Calculated properties

At the DFT (r2SCAN) level, Ni3IrSb8 (space group P2/m) shows a V/N of 21.6 Å3/atom.
According to DFT (r2SCAN), ScIrO4 (space group P21/c) has a V/N of 11.2 Å3/atom.
At the DFT (r2SCAN) level, GaNb4Se8 (space group F-43m) shows a V/N of 22.2 Å3/atom. When GaNb4Se8 (F-43m) is measured, the volume is 21.76 Å³/atom (diffraction).
At the hybrid DFT (HSE06) level, SrGa2B2O7 (space group Cmcm) shows a V/N of 11.8 Å3/atom. As measured, it has a volume of 11.67 Å³/atom (diffraction).
At the hybrid DFT (HSE06) level, Zn3In2Se6 (space group R3) shows a V/N of 26.1 Å3/atom.
According to DFT (r2SCAN), Ac2InTe (space group Cmcm) has a V/N of 37.4 Å3/atom.
At the r2SCAN+rVV10 level, ZnAsS3 (space group C2/m) shows a V/N of 20.8 Å3/atom.
At the DFT (r2SCAN) level, Ni2GaAs (space group P21/c) shows a V/N of 13.4 Å3/atom.
According to DFT (r2SCAN), Rb3AlO3 (space group C2/m) has a V/N of 19.4 Å3/atom.
According to r2SCAN+rVV10, Bi4MgTe7 (space group P-3m1) has a V/N of 33.6 Å3/atom.
At the HSEsol level, BaSrPrNbO6 (space group P-1) shows a V/N of 15.1 Å3/atom.
At the r2SCAN+rVV10 level, SrHf(BO3)2 (space group R-3) shows a V/N of 12.0 Å3/atom.